Crystal, Symmetry, System, Method, Result, observed
Sr2HfNbO6, I4/m, -, DFT-PBEsol, E_form -3.2 eV/atom, -
TiWGe2Si2, C2, -, DFT-PBEsol, mean distance between the tungsten site and the 14 closest atoms 2.855 Å, -
Pb2MnO4, Fmmm, -, DFT-PBEsol, cell volume per atom 13 Å3/atom, Pb2MnO4 (P-421c): volume = 14.98 Å³/atom (diffraction)
Ru3Rh, P-6m2, -0.5% biaxial strain in the (0001) plane, DFT-PBE, density of states within about 0.2 eV of the Fermi energy 0.895 states/eV per atom; mean magnitude of the group velocity on the Fermi surface 5.233 10⁵ m/s; E(ε) − E(0) 1.189 meV atom⁻¹; average in-plane stress (tensile positive) -3.076 GPa, -